Calculated properties

crystal	space group	system	functional	remark	calculated energy band gap [eV]	observed
Ir1 K1 Se2	P-3m1, #164	fixed KIrS2 cell	mBJ	-	1.80	-
Mn5 Ru1	Amm2, #38	-	DFT-LDA	-	0.00	-
Cl1 F3 Na2 Pd1	Amm2, #38	-	HSE	-	2.43	-
gamma-lithium phosphate	-	-	GGA-PBEsol	-	5.85	optical gap = 8.37 eV (single crystal, 78 K, optical absorption edge at K = 100 cm-1)
ordered Zr0.5Ti1.5CoNiGe2	Pm, #6	at 3 GPa	r2SCAN+rVV10	-	0.00	-
Mn2 Sn2 Tm1	I4/mmm, #139	fixed TmMn2Ge2 cell	r²SCAN	-	0.00	-
LiBiO2	P4/nmm	-	r2SCAN+D3(BJ)	-	1.26	-
Cd3In2Al	Cmmm	-3.6% biaxial strain in the (001) plane	BEEF-vdW	-	0.00	-
Ti3InN	Pm-3m	-2.4% uniaxial strain along [001]	HSE	-	0.00	-
Hf1 O1 Se1	P4/nmm, #129	biaxial ε∥ = -1.5%, (110) plane	HLE17	-	1.27	-
AlGaTe3	Pmm2	-	HSE	-	1.03	-
Mg1 Pb3 Sn1 Te5	R3m, #160	R3m ordered phase, 7% dissimilar pairs	r²SCAN	-	0.65	-
Mn2 Sc1 Ti1	P4/mmm, #123	-	r2SCAN-L	doubtful	0.00	-
Cs2 F5 Nb1 O1 Rb1	I4mm, #107	biaxial ε∥ = +2%, (100) plane	GGA-PBEsol	-	0.00	-
Co4 Mo1 Rh1 Ru1 Ta1	Amm2, #38	uniaxial strain ∥ [100]: +3%, transverse dimensions constant	GGA-PBEsol	-	0.00	-
Cl4 Mg1 Mn1	P2/m, #10	-	PBEsol+DMFT	-	5.38	-